Co4GeSi3 [R3] | r2SCAN | volume per atom 10.9 Å³ per atom
WMg₁₄Ca [P6̄m2] | LDA | volume per atom 21.2 Å³ per atom
cubic perovskite BZO, +1.6% strain applied along the [111] axis | LDA | volume per atom 14.5 Å³ per atom [lab value: unstrained BaZrO3 (Pm-3m): volume = 14.73 Å³/atom (diffraction)]
Ta₂TiSi₆ [C222], -2% strain applied along the [010] axis | PBEsol | volume per atom 14.0 Å³ per atom
Zr₃HfN₄ [Cmmm], (010) biaxial strain, ε = -0.8% | PBE | volume per atom 11.9 Å³ per atom
Sc2ZnSnO6 [P-6m2], at 8 GPa | PBEsol | volume per atom 11.5 Å³ per atom
L11 CuPt, (0001) biaxial strain, ε = -0.5% | r2SCAN | volume per atom 13.6 Å³ per atom
AlScY₂O₆ [P4/mmm] | MACE-MPA-0 (machine-learned potential) | volume per atom 11.6 Å³ per atom
RbMn4VO7 [Cmc21] | PBE+U | volume per atom 13.3 Å³ per atom
Al₇Cu₃Ir₂Ru₂ [P4mm], (100) biaxial strain, ε = +2.4% | PBE | volume per atom 13.9 Å³ per atom
GeScSbTe₄ [I4̄m2], -0.75% strain applied along the [001] axis | LDA | volume per atom 29.1 Å³ per atom
rock-salt silver(I) chloride [Fm3̄m] | PET-OMAD-S (machine-learned potential) | volume per atom 20.2 Å³ per atom [lab value: volume = 21.33 Å³/atom (diffraction)]
w-boron nitride | PET-MAD-S 1.6+D3(BJ) (machine-learned potential) | volume per atom 5.8 Å³ per atom [lab value: BN (F-43m): volume = 5.91 Å³/atom (diffraction)]
RbPF6 [R-3] | r2SCAN+D4 | volume per atom 13.9 Å³ per atom
zinc-blende ZnS [F4̄3m], (001) biaxial strain, ε = +0.8% | PBE | volume per atom 20.4 Å³ per atom [lab value: unstrained ZnS (F-43m): volume = 19.84 Å³/atom (diffraction)]
GaScN₂ [Imma] | PET-OMAD-S (machine-learned potential) | volume per atom 10.4 Å³ per atom
Ni₃Pt₂Fe₄Mn [Pm], +0.5% strain applied along the [010] axis | MACE-MPA-0 (machine-learned potential) | volume per atom 12.8 Å³ per atom
Sn2VSe3Te3 [P3m1] | PBE+D3(BJ) | volume per atom 25.6 Å³ per atom
selenium (Se) [P3₁21] | r2SCAN+D4 (remark: doubtful: it relaxed to a cell whose proportions differ from the given one's by over 8%) | volume per atom 27.3 Å³ per atom [lab value: volume = 26.10 Å³/atom (diffraction)]
BiAgO₂ [R3̄m] | BLYP | volume per atom 16.8 Å³ per atom
quartz-type germania, -0.75% strain applied along the [11̄00] axis | rigid-ion Morse (force field) | volume per atom 16.5 Å³ per atom [lab value: unstrained GeO2 (P3121): volume = 13.54 Å³/atom (298 K, diffraction)]
Ru₆ZrSi₆ [P6/mmm] | PBEsol | volume per atom 14.2 Å³ per atom
Cd4S2SeTe [P3m1], P3m1 order with 40% unlike pairs | Stillinger-Weber (force field) | volume per atom 27.6 Å³ per atom
NiPt₃Ge₂Si₂ [Pm], +2.4% strain applied along the [001] axis | PET-OMat-S (machine-learned potential) | volume per atom 15.5 Å³ per atom